Computed values

* rock-salt neptunium monosulfide, (110) face, 9.6-Å-thick slab: GGA-PBEsol net magnetic moment μ 2.1 μB per atom
* CoPd2GeSb7 (P1): r²SCAN electronic density of states near the Fermi level (within about 0.4 eV) 0.381 states/eV per atom
* RbCl3 (R-3m), Se substituting for Cl (Se(Cl)) (4-fold site), 1 of 24 replaced: HSE06 (remark: doubtful: the run may have ended in a false, metastable or unconverged electronic or spin state) calculated maximum gap around the Fermi energy 2.481 eV, calculated ε(lowest unoccupied) − ε(highest occupied) 0.000 eV
* Y4AgZn (P4/mmm), neutral Y-on-Zn antisite, 24-atom cell, from the pure elements: SOGGA (remark: doubtful: it includes the strain energy of another functional's geometry) E_form 1.5 eV
* M'-yttrium orthotantalate (P2/c): HSE06 calculated band-gap energy 5.7 eV [measured: optical gap = 5.1 eV (at an unstated temperature, from absorption and luminescence, on a powder)]
* Mn2FeB2 (P4/mbm), (101) surface, 6.4 Å film: r²SCAN net magnetic moment μ 1.5 μB per atom
* Ti2PtCuAl2 (P-6m2): r²SCAN mean atomic volume 15 Å³ per atom
* Y2CrPt3Si4 (P-4m2): PBEsol+DMFT long-time d-shell moment in the paramagnet (maximum over sites) 2.817 Bohr magnetons, maximum instantaneous local moment of a d shell 3.232 Bohr magnetons